First-principles data

r2SCAN meta-GGA predicts that SrTiO3 (Ima2, #46) has a volume of 11.9 Å³ per atom. When SrTiO3 (Pm-3m) is measured, the volume is 11.91 Å³/atom (diffraction).
r²SCAN+rVV10 predicts that B3ON2F (P21, #4) has a volume of 10.2 Å³ per atom.
r2SCAN meta-GGA gives Hf3Zr3Os4Tl3 (I4mm, #107) a volume of 19.9 Å³ per atom.
r2SCAN meta-GGA predicts that CaScHf3N5 (C2/m, #12) has a volume of 12.1 Å³ per atom.
r2SCAN meta-GGA predicts that BiCu6O8 (R-3, #148) has a volume of 11.2 Å³ per atom.
r²SCAN+rVV10 predicts that ordered Sb2Se1.5S1.5 (Pmc21, #26) has a volume of 25.9 Å³ per atom.
r²SCAN+D4 predicts that ordered Pa2Se0.5S0.5 (P4/nmm, #129) has a volume of 23.6 Å³ per atom.
r²SCAN+rVV10 predicts that Sb2TeSe2 (R-3m) has a volume of 29.0 Å³ per atom. As measured, Sb2TeSe2 (R3m) has a volume of 28.79 Å³/atom (diffraction).
r²SCAN+rVV10 gives CsAlW2O8 (P-3m1, #164) a volume of 17.7 Å³ per atom.
DFT (PBEsol) predicts that SmIr3B (Cm) has a volume of 15.1 Å³ per atom.
HSE06 hybrid DFT predicts that LiZn2AlS4 (Pmn21, #31) has a volume of 19.9 Å³ per atom.
r2SCAN meta-GGA predicts that LiGdGe28Te6Se24 (Pm) has a volume of 24.8 Å³ per atom.
DFT (PBEsol) predicts that Pd5ZnI (P4/mmm, #123) has a volume of 16.7 Å³ per atom.
r2SCAN meta-GGA predicts that Sr3BN3 (P4/mmm) has a volume of 17.5 Å³ per atom.
r2SCAN meta-GGA predicts that Y2OS2 (Pnma, #62) has a volume of 19.5 Å³ per atom. Measurements on Y2OS2 (P21/c) find a volume of 19.20 Å³/atom (293 K, diffraction).
r²SCAN+rVV10 gives K3La4InSe8 (R-3m, #166) a volume of 31.7 Å³ per atom.
r2SCAN meta-GGA gives Ta2Co3Ru (P63/mmc) a volume of 13.3 Å³ per atom.
r²SCAN+rVV10 gives GeSiO4 (P3121) a volume of 12.7 Å³ per atom.
HSE06+D3 gives Ca5TeSe3S (R3m, #160) a volume of 25.3 Å³ per atom.
r²SCAN+rVV10 gives Tl3CaHgTa3O14 (R-3m, #166) a volume of 13.1 Å³ per atom.
r2SCAN meta-GGA gives Au9Ti24N16 (Cm, #8) a volume of 12.2 Å³ per atom.
r2SCAN meta-GGA predicts that Ti29N30 (P3m1, #156) has a volume of 9.5 Å³ per atom.
r2SCAN meta-GGA gives CaMgGe2O6 (C2/c, #15) a volume of 11.9 Å³ per atom.
r²SCAN+rVV10 predicts that Cd6ZnSb2Te4 (C2/c, #15) has a volume of 31.8 Å³ per atom.
r2SCAN meta-GGA predicts that CoGeTe (R3, #146) has a volume of 18.7 Å³ per atom.
HSE06 hybrid DFT predicts that InAs2O6 (R3c, #161) has a volume of 14.8 Å³ per atom.
r2SCAN meta-GGA predicts that Hf3TaWSi3N (P6322, #182) has a volume of 15.0 Å³ per atom.
r²SCAN+rVV10 gives Ba9(AsO5)(AsO4)5 (P1, #1) a volume of 15.3 Å³ per atom.
r²SCAN+rVV10 predicts that BiTe (Fm-3m, #225) has a volume of 33.2 Å³ per atom. In the lab, BiTe (Fm-3m) shows a volume of 33.85 Å³/atom (diffraction).
r2SCAN meta-GGA gives Pr4O5Te (P-3m1) a volume of 18.7 Å³ per atom.
r²SCAN+rVV10 predicts that Sr2In2Ta3O10 (I4/mmm) has a volume of 15.6 Å³ per atom.
r2SCAN meta-GGA predicts that Hf6C5H (C2/m, #12) has a volume of 12.5 Å³ per atom.